Simulation summary

DFT (PBE) gives InAl2P3 (P3m1) an a-axis length of 3.995 Å and a unit-cell parameter c of 9.808 Å.

r2SCAN+D4 predicts that a sheet of In2SeS (P-3m1, no. 164) (1L) (remark: doubtful) has an ionization energy of 6.51 eV.

PET-OMat-S (machine-learned potential) gives a neutral hydrogen interstitial (H_i) in TaMoC2 (P-6m2, no. 187) (36-atom cell, μi = μi(pure element)) a ΔEf of 0.03 eV.

rSCAN gives CoNi2Ge6 (Immm, no. 71) (remark: doubtful: it includes the strain energy of another functional's geometry) a formation energy from the elements of -0.08 eV/atom.

WC+SOC predicts that Hf2Au (I4/mmm, no. 139) has a DOS within ~0.4 eV of EF of 0.518 states/eV per atom.

DFT (PBEsol) predicts that Ag substituting for Fe in FeAl2O4 (I41/amd) (1 in 4) has a substitution energy E_sub of 1.14 eV.

DFT (PBE) predicts that a (10-10)-oriented surface of Pb3SeTe2 (P-3m1, no. 164) (7.9 Å thin film) has an E_surf of 0.31 J/m^2.

DFT (PBE) gives a neutral carbon-on-silicon antisite defect (C_Si) (site 1 of 2) in WSiC2 (P3m1, no. 156) (32-atom simulation cell) an average outward relaxation of the first-neighbor shell around the defect of -0.217 Å and a maximum host-atom displacement of 0.350 Å.

DFT (PBE) predicts that a (010)-oriented surface of monoclinic ZrO2 (P2_1/c, no. 14) (10.4 Å thin film) has an ionization energy of 3.57 eV.

DFT (PBEsol) gives ScV3NiN5 (Amm2) a density of 3.699 g/cm^3, a ⟨dNN⟩ of 1.810 Å, an a-axis length of 3.131 Å, a b of 9.766 Å, a unit-cell parameter c of 9.588 Å and a V–neighbour distance averaged over the 3 closest atoms of 1.820 Å.

r2SCAN meta-GGA gives a (110)-oriented surface of rutile TiO2 (6.5 Å thin film) an ionization energy of 7.82 eV. In the lab, it shows an ionisation energy of 7.67 eV (single crystal, (110) face, UPS work function plus XPS valence-band edge).

DFT (PBEsol) gives a neutral P interstitial in Al2PAs (R3m) (under -1% of biaxial strain in the (0001) plane ({111} on the underlying cubic axes), 28-atom cell) (remark: doubtful: the moment doesn't fit the electron count, so bands are partly filled on this k-mesh) a net spin magnetisation per cell of 0.732 μ_B and a highest spin magnetic moment among all atomic sites of 0.096 μ_B.

DFT (PBEsol) gives MnP-type NiGe a formation energy from the elements of -0.38 eV/atom.

optB88-vdW predicts that TaMoS4 (Cm) has a DOS within ~0.2 eV of EF of 0.441 states/eV per atom.

DFT (PBE) predicts that a boron atom occupying a nitrogen lattice site (B_N) in Hf4C3N (P4/mmm, no. 123) (+1.6% (001) epitaxial strain, dopant fraction 1/4) has a DOS within ~0.4 eV of EF of 0.165 states/eV per atom.

DFT (PBE) gives a zirconium atom occupying a titanium lattice site (Zr_Ti) (site 3 of 3) in HfTi3C2N2 (Pm, no. 6) (1/12 substitution) a substitution energy E_sub of 0.33 eV.

PW91 predicts that TiTaNbC3 (P3m1, no. 156) has a formation energy from the elements of -0.77 eV/atom.

PBE+D3(BJ) gives a (11-20)-oriented surface of NaSbSeTe (R3m, no. 160) (4.2 Å thin film) an ionization energy of 4.48 eV.

DFT (PBEsol) gives the (100) surface of Mn2RuPtP2 (Pmn21) (7.3 Å film) an electron work function of 4.88 eV.

PET-MAD-S 1.6 (machine-learned potential) gives a (11-20)-oriented surface of GeSnSTe (R3m, no. 160) (8.3 Å thin film) an E_surf of 0.27 J/m^2.

DFT (PBEsol) predicts that a tin atom occupying a zirconium lattice site (Sn_Zr) (site 1 of 2) in HfZr3O8 (Pmm2, no. 25) (1/6 substitution) has a computed largest energy gap near the Fermi level of 3.869 eV and a computed gap between the highest occupied and lowest unoccupied levels of 3.869 eV.

DFT (PBEsol) predicts that a (110)-oriented surface of rocksalt TiN (10.5 Å thin film) has a DOS within ~0.2 eV of EF of 0.459 states/eV per atom.

HSE06@PBE predicts that MoSTe (R3m, no. 160) has a computed band gap Eg of 0.72 eV.

PBE+D3(BJ) gives a sheet of InGaSeTe (P3m1) (3 layers) (remark: doubtful) an ionization energy of 4.95 eV.